SnO, As substituting for O in a sheet, 6.25% As by LDA -> height between the outermost atoms 3.167 Å, mean distance from the doped site to its 3 nearest neighbours 2.700 Å, change in area per atom 5.983 %
TiMoS2Te2 (P3m1) by PBE+D3(BJ) -> density of states within about 0.4 eV of the Fermi level 0.445 states/eV per atom
CuSe2 (Pa-3), (110) surface, 8.7 Å film by PBE -> work function 5.20 eV
Ge3Si12P (P1), middle impurity pair by LDA (remark: doubtful: it includes the strain energy of another functional's geometry) -> interaction energy of the pair (negative for attraction) 0.029 eV
ZrNbC2 (R-3m), neutral Nb-on-Zr antisite, 28-atom cell by PBE -> mean outward shift of the defect site's first shell of neighbours -0.042 Å, largest shift of a host atom 0.042 Å
Zn5S3Te2(100) surface (C2), 13.4-Å-thick slab by PBE -> ionization energy 5.21 eV
W2S3Se (Cm), 2D slab, 2-layer-thick film by PBEsol (remark: doubtful) -> ionization energy 5.42 eV
AlGaPAs (Pmc2_1) by LAK (remark: doubtful: it includes the strain energy of another functional's geometry) -> energy of mixing from Al2PAs and Ga2PAs in the Pmc21 structure 2.098 meV/atom
Co-Fe-Al compound Co2FeAl (Fm-3m), (110) face, 4.0-Å-thick slab by WC -> net moment 1.23 μB/atom
Hf-Au-Al compound Hf2AuAl3 (R-3m), neutral antisite Al on the Hf sublattice, 24-atom host supercell, chemical potentials taken from the elemental phases by LDA -> defect formation energy 1.51 eV
NbSSe (R3m), 2D slab, 3-layer-thick film by PBE+D3(BJ) -> cleavage energy 0.62 J/m2
Hf2ZrSe3Te3 (Cm) by PBE+D3(BJ) -> lattice constant a 19.78 Å, lattice constant b 3.797 Å, lattice constant c 6.406 Å, density 7.371 g/cm³, mean distance to the nearest neighbour 2.731 Å, β of the conventional cell 90.99 °
HfSnTe3S (Pm), sheet, 2 layers by r²SCAN+rVV10 (remark: doubtful) -> work function 5.51 eV
CoNi2Cl5Br (Cm) by TASK -> largest spin moment on one atom 2.619 μB
ThGeSe (I4/mmm), neutral H interstitial, 30-atom host supercell, chemical potentials taken from the elemental phases by r²SCAN (remark: doubtful: the cells may differ in a second way, such as a distortion that only some of them made, so their differences needn't come from the stated change) -> defect formation energy 0.36 eV
Al3GaAs3Sb (Pm) by PET-MAD-S 1.6 (machine-learned potential) -> energy of formation -0.47 eV/atom
B20 MnSi(001) surface (P2_13), 4.5-Å-thick slab by PBE -> density of states within about 0.2 eV of the Fermi level 0.634 states/eV per atom, spin polarisation near the Fermi level -19.40 %, largest spin moment on one atom 2.740 μB
beta-NiH by BLYP -> energy of formation 0.03 eV/atom; vs experimental value: formation enthalpy = -4.4 kJ/mol, or -0.0228 eV/atom
Ru-Rh compound RuRh (R-3m), (11-20) face, 6.7-Å-thick slab by PBE -> density of states within about 0.2 eV of the Fermi level 1.597 states/eV per atom
TiMoN2 (P-3m1), (10-10) surface, 4.9 Å film by PBE (remark: doubtful: it includes the strain energy of another functional's geometry) -> surface energy 1.79 J/m2
tantalum molybdenum nitride (Ta3Mo3N4) (P4mm) by r²SCAN+D3(BJ)-ATM -> density of states within about 0.4 eV of the Fermi level 0.304 states/eV per atom
In6C3Te2S (Cm) by PBE -> energy of mixing from In2CTe and In2CS in the R3m structure 1.982 meV/atom
Mo4Se4TeS3 (Cm), Br on the Se site (site 1 of 4), 1-in-8 replacement by LDA (remark: doubtful: it includes the strain energy of another functional's geometry) -> substitution energy 0.39 eV
magnesium cadmium zinc oxide (MgCd3Zn2O6) (P3m1) by PBE -> lattice constant a 3.444 Å, lattice constant c 16.94 Å
TaNb2N3 (P-6m2), P substituting for N (next to 6 Nb), 1 in 12 by PBEsol -> substitution energy 2.97 eV
GeSi9 (Cm), neutral Si vacancy (site 2 of 9), 30-atom supercell by PBE -> computed gap between filled and empty levels 0.000 eV
tantalum niobium oxide (TaNbO5) (Pmn2_1), (100) face, 7.6-Å-thick slab by PBEsol -> computed smallest direct gap 2.823 eV
aluminum tantalum oxide (AlTaO4) (P2/c), (001) face, 9.8-Å-thick slab by LDA (remark: doubtful: it includes the strain energy of another functional's geometry) -> surface energy 1.87 J/m2
copper cobalt oxide (Cu2CoO3) (Pmmn) by PBE (remark: not the ground state) -> volume 11.1 Å³/atom; vs experimental value: volume = 9.98 Å³/atom (diffraction)
tantalum oxide (Ta2O5) (Cmmm), (010) face, 6.5-Å-thick slab by HSE06@PBE -> ionization energy 6.83 eV
GeSi3 (P2_1/m), neutral Ge vacancy (next to 3 Ge and 1 Si), germanium-rich, 32 atoms/cell by PBE -> defect formation energy 2.23 eV
tin germanide (SnGe7) (I-42m), neutral Sn vacancy, 32-atom supercell by revPBE -> computed gap between filled and empty levels 0.000 eV